DFT results

crystal	space group	system	method	remark	result	experiment
orthorhombic HfZr₂SiO₈	No. 35	-	DFT-PBE	-	lowest ω_opt(Γ) (< 0 if imaginary) -28.36 cm⁻¹; average high-frequency dielectric constant 4.808; orientationally averaged refractive index in the long-wavelength limit 2.193	-
rhombohedral KNaI₂	No. 166	ε_biax = +1.5% in the (0001) plane	PET-MAD-S 1.6 (machine-learned potential)	-	lowest ω_opt(Γ) (< 0 if imaginary) 52.94 cm⁻¹	-
hexagonal Sc₂V	No. 187	-	SevenNet-0 (machine-learned potential)	-	lowest ω_opt(Γ) (< 0 if imaginary) -103.1 cm⁻¹	-
SiF₄	-	atomically thin sheet	DFT-PBE	doubtful	lowest ω_opt(Γ) (< 0 if imaginary) 131.1 cm⁻¹	-
trigonal GaAlAs₂	No. 156	-	DFT-r2SCAN	-	lowest ω_opt(Γ) (< 0 if imaginary) 68.73 cm⁻¹	-
Sn5GeSi4	Imm2	-	DFT (LDA)	-	lowest ω_opt(Γ) (< 0 if imaginary) 53.24 cm⁻¹	-
Fe2Co4SbSi	R-3m	-	MACE-MPA-0 (machine-learned potential)	-	lowest ω_opt(Γ) (< 0 if imaginary) 98.42 cm⁻¹	-
cubic PtNiSi	No. 216	pressure: 5 GPa	DFT (LDA)	-	lowest ω_opt(Γ) (< 0 if imaginary) 209.6 cm⁻¹	-
hexagonal AlC	No. 194	-	PET-OMAD-S (machine-learned potential)	-	lowest ω_opt(Γ) (< 0 if imaginary) 132.9 cm⁻¹	-
Heusler AuAgZn₂	-	ε_biax = +0.8% in the (001) plane	DFT-PBE	-	lowest ω_opt(Γ) (< 0 if imaginary) 105.3 cm⁻¹	-
tetragonal SrAgNiAs₂	No. 119	ε_biax = +2% in the (001) plane, all other strains zero	MACE-MPA-0 (machine-learned potential)	-	lowest ω_opt(Γ) (< 0 if imaginary) -40.47 cm⁻¹	-
RhNi2Ag	P3m1	-	PET-OMat-S (machine-learned potential)	-	lowest ω_opt(Γ) (< 0 if imaginary) 58.69 cm⁻¹	-
rhombohedral SbI3	R-3	-	PBE+D3(BJ)	-	lowest ω_opt(Γ) (< 0 if imaginary) 36.30 cm⁻¹; average high-frequency dielectric constant 7.581; orientationally averaged refractive index in the long-wavelength limit 2.753; birefringence Δn (n_e − n_o) -0.338	electronic permittivity = 4.4 (along c), refractive index = 2.78 (at 589 nm, 298 K), size of the birefringence = 0.46 (single crystal, at 700 nm, 295 K, uniaxial negative)
wurtzite LiCl	-	-	DFT-PBE	-	lowest ω_opt(Γ) (< 0 if imaginary) 73.44 cm⁻¹	-
In2PAs	P-4m2	+2% uniaxial strain along [001], other dimensions held	DFT-PBEsol	-	lowest ω_opt(Γ) (< 0 if imaginary) 57.65 cm⁻¹	-
Sb2Se3	-	sheet	DFT-PBE	-	lowest ω_opt(Γ) (< 0 if imaginary) 48.34 cm⁻¹	-